At the PBEsol level, Co4Fe4MnNi (P4mm, no. 99) shows a density ρ of 9.018 g/cc, an average nearest-neighbor distance of 2.439 Å, a cell length a of 2.454 Å, a unit-cell parameter c of 17.51 Å and a mean Co-site bond distance (CN = 12) of 2.459 Å.
At the PBEsol level, NbO7Y3 (Pnma, no. 62) shows a density ρ of 5.477 g/cc, an average nearest-neighbor distance of 2.082 Å, a cell length a of 7.346 Å, a b of 10.47 Å, a unit-cell parameter c of 7.435 Å and a first-shell ⟨d⟩ at the Y site of 2.327 Å.
At the r2SCAN level, AlGa4NSb4 (R3m) shows a density ρ of 5.347 g/cc, an average nearest-neighbor distance of 2.440 Å, a cell length a of 4.134 Å, a unit-cell parameter c of 50.79 Å and a mean Sb-site bond distance (CN = 4) of 2.604 Å.
According to r2SCAN, CoCN2 (P63/mmc) has a density ρ of 4.642 g/cc, an average nearest-neighbor distance of 1.431 Å, a cell length a of 2.987 Å, a unit-cell parameter c of 9.163 Å and a mean Co-site bond distance (CN = 6) of 2.022 Å.
According to r2SCAN, InN (P-6m2) has a density ρ of 8.148 g/cc, an average nearest-neighbor distance of 2.365 Å, a cell length a of 3.222 Å, a unit-cell parameter c of 2.921 Å and a mean In-site bond distance (CN = 6) of 2.365 Å. Measurements on InN (wurtzite, P63mc) find a density of 6810 kg/m³ (300 K).
At the HSE06 level, vacancy-ordered double perovskite cesium hexabromotellurate (Fm-3m, no. 225) shows a density ρ of 4.107 g/cc, an average nearest-neighbor distance of 2.985 Å, a cell length a of 11.22 Å and a first-shell ⟨d⟩ at the Br site of 2.704 Å. As measured, it has a = 10.873 Å (diffraction).
According to r2SCAN, BaH3In3Ra2Si3 (R3, no. 146) has a density ρ of 5.792 g/cc, an average nearest-neighbor distance of 2.317 Å, a cell length a of 7.847 Å, a unit-cell parameter c of 16.47 Å and a first-shell ⟨d⟩ at the In site of 1.960 Å.
According to HSE06, Mg3S2Se4Zn3 (Cm, no. 8) has a density ρ of 3.822 g/cc, an average nearest-neighbor distance of 2.430 Å, a cell length a of 14.96 Å, a b of 4.056 Å, a unit-cell parameter c of 9.625 Å and a lattice parameter β (conventional cell) of 105.1 degrees.
According to PBEsol, Sn2Pb2HgS5 (Cm) has a density ρ of 7.008 g/cc, an average nearest-neighbor distance of 2.778 Å, a cell length a of 13.53 Å, a b of 4.043 Å, a unit-cell parameter c of 9.880 Å and a lattice parameter β (conventional cell) of 117.4 degrees.
According to r2SCAN, Cu4Sb2Sc (P42/mnm, no. 136) has a density ρ of 7.618 g/cc, an average nearest-neighbor distance of 2.613 Å, a cell length a of 7.533 Å, a unit-cell parameter c of 4.169 Å and a mean Sb-site bond distance (CN = 6) of 2.601 Å.
According to PBEsol, Co3Mo (P-6m2, no. 187) has a density ρ of 9.674 g/cc, an average nearest-neighbor distance of 2.464 Å, a cell length a of 2.583 Å, a unit-cell parameter c of 8.104 Å and a mean Mo-site bond distance (CN = 12) of 2.596 Å.
At the r²SCAN+rVV10 level, CS2 (P63/mmc) shows a density ρ of 3.057 g/cc, an average nearest-neighbor distance of 2.139 Å, a cell length a of 2.795 Å, a unit-cell parameter c of 12.22 Å and a shortest distance between carbon and a neighbouring atom of 2.139 Å. When CS2 (Cmce) is measured, the density is 1.554 g/cm³.
According to PBEsol, Cu6Pd2Sn3Sb (Pmm2) has a density ρ of 8.712 g/cc, an average nearest-neighbor distance of 2.566 Å, a cell length a of 4.451 Å, a b of 5.104 Å, a unit-cell parameter c of 8.995 Å and a mean Cu-site bond distance (CN = 10) of 2.615 Å.
According to r2SCAN, AlRu7 (P-6m2, no. 187) has a density ρ of 11.22 g/cc, an average nearest-neighbor distance of 2.625 Å, a cell length a of 2.727 Å, a unit-cell parameter c of 16.87 Å and a mean Al-site bond distance (CN = 12) of 2.668 Å.
At the r2SCAN level, AlGaRh2V2 (P-6m2, no. 187) shows a density ρ of 8.225 g/cc, an average nearest-neighbor distance of 2.457 Å, a cell length a of 4.347 Å, a unit-cell parameter c of 4.989 Å and a mean V-site bond distance (CN = 14) of 2.759 Å.
At the r2SCAN level, Ga2HfNb2Zr (P4/nmm, no. 129) shows a density ρ of 8.845 g/cc, an average nearest-neighbor distance of 2.769 Å, a cell length a of 3.845 Å and a unit-cell parameter c of 15.11 Å.